According to DFT (r2SCAN), the neutral point defect W_Pt (site 1 of 2) in WMo5Ir4Pt2 (#25) (48 atoms per supercell, pure elements as reference) has an E_f of 1.5 eV.
At the r2SCAN+D3(BJ) level, an ultrathin sheet of AlAsSiS (#156) (2-layer) shows a hole effective mass mh* harmonically averaged over directions of 0.183 m0.
At the DFT (LDA) level, Se substituting for O in a sheet of Ge2O3 (1 in 18) (remark: doubtful) shows a VBM depth below vacuum of 5.9 eV.
According to DFT (r2SCAN), HfCuZn (#189) has a density of states within about 0.2 eV of the Fermi energy of 0.530 states/eV per atom.
According to DFT (r2SCAN), Pd3Zn2Al2 (#166) has a ΔHf of -0.7 eV/atom.
At the DFT (PBEsol) level, the point defect Bi_Te (6-fold site) in K2Te3 (#62) (site fraction 1/24) (remark: doubtful: it relaxed to a cell whose proportions differ from the given one's by over 8%) shows a substitution energy of 0.3 eV.
At the GAM level, GaSe (#225) shows a volume of 23 Å³ per atom. Measurements on GaSe (P63/mmc) find a volume of 24.13 Å³/atom (diffraction).
At the BLYP level, the K2PbSnAs2(11-20) surface (#156) (d_slab = 6.3 Å) shows a VBM depth below vacuum of 3.2 eV.
At the DFT (PBEsol) level, NaLiSeO4 (#82) shows a second-order elastic constant C33 of 34.73 GPa, a second-order elastic constant C44 of 11.32 GPa, a Poisson's ratio νH in the Hill approximation of 0.361, a longitudinal acoustic velocity (polycrystalline average) of 4.096 km/s, a speed of sound (shear waves, polycrystal) of 1.910 km/s and a Debye temperature from elastic constants of 259.7 K.
At the DFT (LDA) level, the (001) surface of SnGe2Si2 (C2/m) (11.0 Å film, hydrogen-capped) shows a VBM depth below vacuum of 4.6 eV.
According to DFT (r2SCAN), the (100) surface of CrNi4 (I4/m) (8.3 Å film) (remark: doubtful) has an average nearest-neighbour interatomic distance of 2.383 Å, a geometric slab thickness excluding atomic radii of 7.529 Å and a shortest interatomic contact of 2.351 Å.
At the HSE03 level, the ScZrRuFe(110) surface (#216) (d_slab = 8.9 Å) shows a computed bandgap of 0.0 eV.
At the DFT (r2SCAN) level, La3Ga2Ge4 (#12) shows a volume of 24 Å³ per atom.
At the DFT (LDA) level, the neutral point defect Ga_As (site 4 of 4) in Ga3B5N4As4 (#8) (32 atoms per supercell, pure elements as reference) (remark: doubtful: it includes the strain energy of another functional's geometry) shows an E_f of -0.2 eV.
According to DFT (LDA), an ultrathin sheet of Pt2Se3Te (#10) (2-layer) has a computed bandgap of 0.0 eV.
At the PET-OMat-S (machine-learned potential) level, TaNbCrFe (#99) shows a VRH shear modulus G of 72.51 GPa, a VRH-averaged elastic modulus E of 194.0 GPa, a second-order elastic constant C11 of 328.4 GPa, a second-order elastic constant C12 of 137.2 GPa, a second-order elastic constant C13 of 127.2 GPa and a second-order elastic constant C33 of 355.8 GPa.
According to DD-PBE0, the point defect Cs_Tl (4-fold site) in Tl4ZrS4 (#12) (site fraction 1/12) has a computed width of the largest electronic gap close to EF of 1.823 eV and a computed occupied-unoccupied gap of 1.823 eV.
According to DFT (r2SCAN), the point defect As_Se in CaCu2Sb2O4Se2 (#2) (site fraction 1/8) has a density of states within about 0.4 eV of the Fermi energy of 0.324 states/eV per atom.
At the DFT (PBEsol) level, Ti2WCu (#123) shows a Debye temperature from elastic constants of 339.1 K.
At the hybrid DFT (HSE06) level, the neutral point defect V_Al in Sc2Cu3Al (#194) (36 atoms per supercell, pure elements as reference) (remark: doubtful: it includes the strain energy of another functional's geometry) shows an E_f of 2.6 eV.
According to DFT (r2SCAN), a sheet of CoTeBr (C2/m) (5 layers) has a computed bandgap of 0.9 eV.
At the MS1 level, MoGeO4 (#109) shows a density of states within about 0.4 eV of the Fermi energy of 0.130 states/eV per atom, a spin polarisation of the electronic states near the Fermi level of 96.37 % and a maximum site-projected spin moment of 1.763 μB.
According to DFT (LDA), CsKNH5 (#8) (remark: doubtful: the cell and its end members may not have kept one structure) has an excess enthalpy over a mechanical mixture of Cm Cs2NH5 and Cm K2NH5 of 5.650 meV atom⁻¹.
At the hybrid DFT (HSE06) level, La2CoAg (P21/m) (remark: doubtful: it includes the strain energy of another functional's geometry) shows a ΔHf of 0.0 eV/atom.